DFT results

Compound & Symmetry & System & Theory & Remark & Result & experimental value \\
\hline
YLaTe & I4/mmm & - & isotropic Eliashberg theory in PBEsol & - & superconducting Tc within the isotropic approximation to Eliashberg theory 0.4 K & - \\
W3Nb & Fm-3m & - & DFT-r2SCAN & - & frequency shift per unit pressure of the highest Gamma-point phonon 1.30 cm⁻¹ per GPa; Grüneisen parameter γ of the highest Γ-point mode 1.47; Raman pressure coefficient ∂ω/∂p (highest-frequency Raman line) 1.03 cm⁻¹ per GPa; smallest zone-centre mode Grüneisen parameter γi (ω > 50 cm⁻¹) 1.47; bulk modulus under hydrostatic pressure 281 GPa; maximum zone-center phonon frequency without the nonanalytic correction 250 cm^-1 & - \\
Ga2Sr & P6/mmm & - & DFT-r2SCAN & - & electron-phonon resistivity at 300 K along the direction of highest conductivity 22.14 micro-ohm cm; maximum-to-minimum directional resistivity ratio 2.44; phonon contribution to the resistivity at 77 K (Ziman formula, r2SCAN meta-GGA) 4.95 micro-ohm cm; temperature coefficient of the phonon-limited resistivity at 300 K in r2SCAN 0.35 % per K; τ_Drude (300 K, r2SCAN) 11.8 fs; intraband plasma energy at the r2SCAN level 3.89 eV & - \\
Cu2TiP2 & P-3m1 & - & DFT-r2SCAN & - & ρ(300 K) for 8 nm × 8 nm wire from r2SCAN 49.8 micro-ohm cm & - \\
Cs2NaBP2 & Immm & - & DFT-r2SCAN & - & formation energy from the elements -0.49 eV/atom & - \\
CaZnAs4 & F222 & - & DFT-r2SCAN & - & density 4.39 g cm⁻³; E_compound − E_competing phases 93 meV per atom; energy of cohesion 2.97 eV/atom & - \\
Zr2SiTe2 & R-3m & - & phonons alone in r²SCAN, at 300 K & - & electron MFP at 300 K from r²SCAN 11.5 nm & - \\
CrO3 & Cmcm & - & r²SCAN+rVV10 & - & density 2.93 g cm⁻³; E_compound − E_competing phases 68 meV per atom; energy of cohesion 4.71 eV/atom & CrO3 (Ama2): density 2.74 g/cm³, cohesive energy 1733.6 kJ/mol (298.15 K, atomisation enthalpy at 298 K) \\
Lu3Si3B2H & P-62m & - & DFT-r2SCAN & - & r2SCAN electron-phonon resistivity at 300 K in the lowest-resistivity direction 34.33 micro-ohm cm; ratio of the largest to the smallest principal resistivity calculated with r2SCAN 1.1; phonon contribution to the resistivity at 77 K (Ziman formula, r2SCAN meta-GGA) 3.93 micro-ohm cm; phonon-limited (1/ρ)(dρ/dT) at T = 300 K 0.42 % per K; τ_Drude (300 K, r2SCAN) 9.7 fs; intraband plasma energy at the r2SCAN level 3.72 eV & - \\
LaOBr2 & C2/m & - & r²SCAN+rVV10 with independent particles and HSE06's gap, at long wavelengths & - & zero-frequency birefringence at the independent-particle level 0.564; zero-frequency IPA refractive index n(0) 2.13 & - \\
CuSe & Pa-3 & element: Cu & PET-MAD, harmonic (on a structure that the potential relaxed and DFT didn't) & - & wavenumber of the lowest-lying q = 0 optical phonon computed with an ML potential (negative for an unstable mode) 34 cm^-1; MLIP highest zone-center phonon frequency without the non-analytical correction 226 cm^-1; lowest cell-doubling zone-boundary phonon frequency (MLIP, imaginary modes shown as negative) 30 cm^-1; largest imaginary phonon frequency from a machine-learning potential (given as negative, 0 if none) 0 cm^-1; upper limit of the phonon spectrum predicted by an ML potential 228 cm^-1; average phonon frequency from a machine-learning interatomic potential 137 cm^-1 & CuSe (hexagonal CuSe, P63/mmc): highest zone-centre phonon 262 cm⁻¹ (powder, micro-Raman spectroscopy) \\
ThOTe & P4/nmm & temperature: 300 & PET-MAD, anharmonic (SCPH), static frequency at 300 K, on a structure that the potential relaxed and DFT didn't & - & static frequency of the lowest Γ-point optical phonon at 300 K from SCPH with a machine-learned potential 77 cm^-1 & - \\
PdGeS3 & C2/m & - & DFT-HSE06 & - & calculated minimum direct band gap 2.96 eV; density 3.45 g cm⁻³; E_compound − E_competing phases -16 meV per atom & PdGeS3 (monoclinic): density 4.298 g/cm³ (X-ray density) \\
NbSiAs & P4/nmm & - & PET-OMAD, Reuss's bound at 300 K (on a structure that the potential relaxed and DFT didn't) & - & Reuss bulk modulus at 300 K from a machine-learning interatomic potential 139 GPa & - \\
TlNaI & Cmcm & - & r²SCAN+rVV10, for the best-conducting or the mean polarisation & - & lowest plasmon energy for the electric field along the most conductive direction or averaged over directions 2.97 eV & - \\
NbOF2 & C2 & - & DFT-r2SCAN & - & density 4.54 g cm⁻³; E_compound − E_competing phases 154 meV per atom; energy of cohesion 5.74 eV/atom & - \\
chalcopyrite GaLiTe2 & I-42d & - & DFT-r2SCAN & - & density 4.59 g cm⁻³; E_compound − E_competing phases -30 meV per atom; energy of cohesion 2.98 eV/atom & - \\
Ti3Rb2O7 & R-3m & - & DFT-PBEsol & without LO-TO splitting & maximum zone-center phonon frequency (no LO-TO splitting) 906 cm^-1 & - \\
Be2Cs2O3 & P21/c & - & DFT-HSE06 & - & calculated bandgap 4.90 eV & - \\
CsIn4As2 & I4/mmm & - & DFT-r2SCAN & - & formation energy from the elements -0.31 eV/atom & - \\
TlClO2 & Cmcm & - & DFT-r2SCAN & - & formation energy from the elements -0.22 eV/atom & - \\
ZnSb2 & P43212 & - & r²SCAN+rVV10 & - & Sb EFG Vzz -28.13 10²¹ V/m²; Sb quadrupolar asymmetry parameter ηQ 0.77; max ν_NQR(¹²¹Sb) 101.42 MHz & - \\
LiBrF2 & C2/m & - & DD-r²SCANH with spin-orbit coupling & - & calculated bandgap 4.46 eV & - \\
La2Au2Cd & P4/mbm & - & r²SCAN+rVV10 & - & net magnetic moment μ 0.00 Bohr magnetons per atom & - \\